Simulation summary

tetragonal BaMoO4, under an applied pressure of 3 GPa by DFT-LDA -> volume 15 Å³/atom [observed: BaMoO4 (I41/a) at ambient pressure: volume 16.67 Å³/atom (298 K, diffraction)]
NbMoCN in P3m1 by revPBE -> volume 11 Å³/atom
ZrCl2 in Fm-3m by GGA-PBEsol -> volume 20 Å³/atom [observed: ZrCl2 (R3m): volume 21.33 Å³/atom (diffraction)]
hexagonal close-packed Y by DFT-LDA -> volume 30 Å³/atom [observed: volume 33.18 Å³/atom (diffraction)]
InAl2P2As in I-4m2, biaxially strained by +3% in the (001) plane by PET-OMAD-S (machine-learned potential) -> volume 23 Å³/atom
vacancy-ordered double perovskite Rb2PtCl6 by r²SCAN -> volume 27 Å³/atom [observed: volume 26.81 Å³/atom (diffraction)]
zincblende Si0.5Ge0.5 by GGA-PBEsol -> volume 21 Å³/atom
Ag2InSn in P4/mmm by GGA-PBE -> volume 22 Å³/atom
wurtzite ZnTe, biaxially strained by -2.4% in the (0001) plane by Stillinger-Weber (force field) -> volume 28 Å³/atom [observed: unstrained ZnTe (P63mc): volume 27.59 Å³/atom (diffraction)]
alpha-Zr in P63/mmc by PET-OMAD-S (machine-learned potential) -> volume 22 Å³/atom [observed: volume 23.28 Å³/atom (diffraction)]
CsCl-type RhAl by GGA-PBEsol -> volume 13 Å³/atom
zinc-blende CdTe in F-43m by GGA-PBEsol -> volume 34 Å³/atom [observed: volume 34.01 Å³/atom (diffraction)]
ordered In0.5Al0.5N in P3m1 by GGA-PBEsol -> volume 13 Å³/atom
gamma-TiAl by GGA-PBE -> volume 16 Å³/atom
fergusonite LaNbO4, under an applied pressure of 8 GPa by GGA-PBE -> volume 13 Å³/atom [observed: LaNbO4 (C2/c) at ambient pressure: volume 13.85 Å³/atom (diffraction)]
infinite-layer CaCuO2, under an applied pressure of 20 GPa by PET-OMAD-S (machine-learned potential) -> volume 10 Å³/atom
alpha-Ti in P63/mmc by PET-OMAD-S (machine-learned potential) -> volume 17 Å³/atom [observed: volume 17.66 Å³/atom (diffraction)]
hexagonal close-packed Zn by GGA-PBEsol -> volume 14 Å³/atom [observed: volume 15.21 Å³/atom (diffraction)]
Be in P63/mmc by r²SCAN -> volume 8 Å³/atom [observed: volume 8.11 Å³/atom (diffraction)]
fluorite-type CoSi2 by GGA-PBEsol -> volume 12 Å³/atom [observed: volume 12.87 Å³/atom (diffraction)]
B3N2P in I-4m2 by PET-OMAD-S (machine-learned potential) -> volume 8 Å³/atom
c-BAs, +2.4% uniaxial strain parallel to [111] by PET-MAD-S 1.6 (machine-learned potential) -> volume 14 Å³/atom [observed: unstrained BAs (F-43m): volume 13.63 Å³/atom (diffraction)]
GaAs, under an applied pressure of 3 GPa by Tersoff (force field) -> volume 22 Å³/atom [observed: GaAs (F-43m) at ambient pressure: volume 22.59 Å³/atom (diffraction)]
Nb2Si in P-3m1 by BLYP -> volume 19 Å³/atom
ScAuGa in P63mc by r²SCAN -> volume 18 Å³/atom
SiC in P-6m2 by DFT-LDA -> volume 13 Å³/atom [observed: SiC (R3m): volume 10.35 Å³/atom (diffraction)]
BN in F-43m by PW91 -> volume 6 Å³/atom [observed: volume 5.91 Å³/atom (diffraction)]
NbWCN in P3m1 by GGA-PBE -> volume 11 Å³/atom
hcp Os by PBE+rVV10L -> volume 14 Å³/atom [observed: volume 13.99 Å³/atom (diffraction)]
rocksalt LiCl, biaxially strained by -1.5% in the (110) plane by PET-MAD-S 1.6 (machine-learned potential) -> volume 16 Å³/atom [observed: unstrained LiCl (Fm-3m): volume 17.00 Å³/atom (diffraction)]
Mo2IrCu in Pmm2 by r²SCAN -> volume 14 Å³/atom
Cd2HgSeTe2 in I-4m2 by PET-OMAD-S (machine-learned potential) -> volume 32 Å³/atom